Simulation summary

K2Mg(CO3)2 (#166) / BEEF-vdW / orientation-averaged shear modulus G 26.5 GPa / polycrystalline elastic modulus E 67.8 GPa / ν_iso 0.282 / elastic stiffness constant C11 147 GPa / elastic stiffness constant C12 47.5 GPa / elastic stiffness constant C13 22.1 GPa
Re2P (#62) / optB88-vdW / orientation-averaged shear modulus G 176 GPa / polycrystalline elastic modulus E 438 GPa / ν_iso 0.247 / elastic stiffness constant C11 607 GPa / elastic stiffness constant C12 198 GPa / elastic stiffness constant C13 182 GPa
Ti3AlC2 (#194) / r²SCAN / orientation-averaged shear modulus G 137 GPa / polycrystalline elastic modulus E 324 GPa / elastic stiffness constant C11 379 GPa / elastic stiffness constant C12 79.8 GPa / elastic stiffness constant C13 70.2 GPa / elastic stiffness constant C33 314 GPa; vs lab value: shear modulus 124 GPa (295 K, pulse-echo ultrasound), Young's modulus 260 GPa (polycrystal, nanoindentation)
NaCrSi2O6 (C2/c) / optB86b-vdW / orientation-averaged shear modulus G 72.6 GPa / polycrystalline elastic modulus E 182 GPa / ν_iso 0.252 / elastic stiffness constant C11 224 GPa / elastic stiffness constant C12 89.3 GPa / elastic stiffness constant C13 58.4 GPa